Calculations on CeCu3Al6 (P-6m2) with PBE yield an atomic volume of 16.8 Å³ per atom. With r2SCAN, we obtain for B3 Cr2 Mn1 (Cmcm) a density of 6.36 g/cc, a formation energy ΔE_cp relative to the most competing phases of 19 meV/atom, a cohesion energy of 5.22 eV atom⁻¹ and a density of states at the Fermi level of 0.51 per eV per atom. With PBE, we obtain for B3 Na1 O5 (Cc) (no spin) an atomic volume of 10.6 Å³ per atom. When B3 Na1 O5 (P21/c) is measured, the volume is 11.12 Å³/atom (diffraction). Calculations on full-Heusler Na₂TlSb with r2SCAN yield a density of 5.76 g/cc and a cohesion energy of 2.11 eV atom⁻¹.